First-principles data

| crystal | space group | system | measured | theory | volume [Å³ per atom] |
|---|---|---|---|---|---|
| hexagonal LiO | - | +1.6% uniaxial strain along [11-20] | unstrained LiO (P63/mmc): volume = 8.47 Å³/atom (diffraction) | PET-OMat-S (machine-learned potential) | 8.3 |
| W4Se7Te | P3m1 | -1.5% biaxial strain in the (0001) plane | - | PBE+D3(BJ) | 19.9 |
| zinc-blende Sn$_{0.5}$Ge$_{0.5}$ | - | - | - | PET-OMAD-S (machine-learned potential) | 28.5 |
| hexagonal Na$_6$GeS | P$\bar{6}$m2 | at 2 GPa | - | CHGNet 0.3.0 (machine-learned potential) | 23.2 |
| Al4PAs3 | R3m | +3% biaxial strain in the (0001) plane | - | PET-MAD-S 1.6 (machine-learned potential) | 23.4 |
| B2 MgY | Pm$\bar{3}$m | - | volume = 27.20 Å³/atom (diffraction) | PBEsol | 26.5 |
| 4H-Si | P6$_3$/mmc | - | Si (Fd-3m): volume = 20.02 Å³/atom (298 K, diffraction) | MACE-MPA-0 (machine-learned potential) | 20.5 |
| monoclinic In$_2$AuNi | P2/m | - | - | PBEsol | 19.3 |
| cubic TaFePb$_2$O$_6$ | Fm$\bar{3}$m | no spin | - | PBEsol | 11.8 |
| tetragonal RbH$_8$InN$_4$ | P4/n | +1.5% biaxial strain in the (001) plane | - | PET-MAD-S 1.6+D3(BJ) (machine-learned potential) | 11.6 |
| orthorhombic Al$_8$CuAg$_3$ | C222 | -1.6% biaxial strain in the (001) plane | - | PET-OMAD-S (machine-learned potential) | 16.3 |
| half-Heusler ErNiBi | F-43m | - | - | r2SCAN | 22.0 |
| rock-salt SnSe | Fm$\bar{3}$m | -1% biaxial strain in the (001) plane | unstrained SnSe (Fm-3m): volume = 27.27 Å³/atom (diffraction) | PBEsol | 25.7 |
| hexagonal Ga$_3$N$_2$Sb | P6$_3$mc | - | - | SevenNet-l3i5 (machine-learned potential) | 16.2 |
| PtNi3Ge2Si2 | Pm | - | - | PBEsol | 13.3 |
| trigonal MoW$_3$S$_4$Te$_4$ | P3m1 | +1% biaxial strain in the (0001) plane | - | rev-vdW-DF2 | 21.7 |